We ran PET-OMat-S (machine-learned potential) on TiC (P3m1) and found that its volume is 14 Å^3/atom. As measured, TiC (Fm-3m) has a volume of 10.13 Å³/atom (diffraction).
We ran LDA+U on orthorhombic Ba2SrTi3O9 (Cmm2) (remark: doubtful: this method may have relaxed the cell to another structure than the given one) and found that its volume is 12 Å^3/atom.
We ran PBE+D3(BJ) on monoclinic ordered WS1.2Se0.8 (Cm) (-1.6% biaxial strain in the (001) plane) and found that its volume is 18 Å^3/atom.
When cubic Sr2FeH6 (Fm-3m) is calculated with MACE-MPA-0 (machine-learned potential), the volume is 11 Å^3/atom.